At the WC level, δ-VPO₅ (under uniaxial strain of +2% in the [001] direction) shows a computed minimum direct band gap of 1.864 eV.
According to HSE06+D3, monoclinic Si₂H₆Zn (space group P2₁/c, No. 14) has a computed minimum direct band gap of 3.794 eV.
When ZnGeAs2 (I-42d) is measured, the band gap is 1.15 eV. According to HSE06 hybrid DFT, chalcopyrite ZnGeAs₂ has a computed minimum direct band gap of 1.026 eV.
According to DD-r²SCANH, HgCd3Zn4Te8 (space group R3m) (+3.6% shear strain between [0001] and [1-100]) has a computed minimum direct band gap of 1.221 eV.
According to GW (G0W0@PBE), C12O12Ru4S4 (space group I-43m) (at 4.5 GPa) has a computed minimum direct band gap of 4.171 eV.
At the mBJ level, orthorhombic MgPb₃Se₂Te₂ (space group Cmm2, No. 35) shows a computed minimum direct band gap of 1.053 eV.
Experiment gives LaCl3 (P63/m) a band gap of 7.0 eV. According to HSE06 hybrid DFT, hexagonal LaCl₃ (space group P6₃/mmc, No. 194) has a computed minimum direct band gap of 5.316 eV.
At the evGW0@r²SCAN level, trigonal BaCaAg₂As₂ (space group P-3m1, No. 164) (under uniaxial strain of +1.5% in the [11-20] direction) shows a computed minimum direct band gap of 0.257 eV.